First-principles data

* ZnIn4SnN6 [P21]: r²SCAN+rVV10 volume 14.7 Å³ per atom
* LiBa2Mg2Ga5N8 [P2/m]: r²SCAN volumetric mass density 5.61 g/cm^3, E_compound − E_competing phases 21 meV per atom, cohesive energy per atom 4.14 eV/atom
* NaInSe2 [R-3m]: r²SCAN+rVV10 volume 23.7 Å³ per atom; vs measured: volume = 23.79 Å³/atom (diffraction)
* Th2CBr2 [R-3m]: r²SCAN+rVV10, from the optical spectrum plasma frequency of the Drude term 1.68 eV
* cassiterite (tin dioxide): r²SCAN+rVV10 rigidity modulus 98 GPa, E 256 GPa; vs measured: shear modulus = 98 GPa (polycrystal, 293 K), Young's modulus = 263 GPa (298 K)
* NaAs [P4/mmm]: r²SCAN, for the best-conducting or the mean polarisation lowest plasmon energy for the most conductive or the average polarisation 4.54 eV
* CuPt3BS5 [P2221], temperature: 300: Boltzmann equation in PET-MAD, on a structure that the potential relaxed and DFT didn't average lattice thermal conductivity at room temperature from the Boltzmann transport equation with a machine-learned potential 16.78 W/(m K), direction-averaged LTC in the isotopically pure limit at room temperature (MLP-based phonon BTE) 17.36 W/(m K), MLIP-BTE average phonon linewidth normalized by frequency at room temperature 0.83 %, coherence (tunnelling) conductivity normalised to total κ_L at room temperature (BTE, MLIP force constants) 1.86 %, four-phonon scattering fraction for heat-carrying phonons at room temperature (BTE, MLIP) 8.0 %, thermal-conductivity-weighted median phonon mean free path at room temperature from the BTE with a machine-learning interatomic potential 151.2 nm
* copper bismuth oxide [P4/ncc], temperature: 300: Boltzmann equation in PET-OMat, on a structure that the potential relaxed and DFT didn't coherence (tunnelling) conductivity normalised to total κ_L at room temperature (BTE, MLIP force constants) 9.72 %, four-phonon scattering fraction for heat-carrying phonons at room temperature (BTE, MLIP) 6.9 %, thermal-conductivity-weighted median phonon mean free path at room temperature from the BTE with a machine-learning interatomic potential 47.6 nm, κ_lat (a axis, 300 K, MLIP-BTE) 3.25 W/(m K), MLIP-BTE κ_l ∥ b at room temperature 3.25 W/(m K), κ_ph ∥ c (300 K, BTE, ML potential) 3.64 W/(m K)
* InAlTe2I2 [Pc]: r²SCAN+rVV10 with independent particles and HSE06's gap, where absorption reaches 1 per μm photon energy at α = 1 × 10⁴ cm⁻¹ 2.33 eV
* Ag2Be7Te8 [P-4m2]: HSE06 calculated smallest valence-to-conduction band separation at the same k-point 1.85 eV
* LiRu9Pd2 [P-6m2], spin-orbit: if heavy: r²SCAN r2SCAN square-wire resistivity ρ (w = 8 nm, T = 300 K, any SOC correction included) 13.8 μΩ·cm
* Li2MgHgP2 [I-42d]: r²SCAN magnetic moment per atom 0.00 Bohr magnetons per atom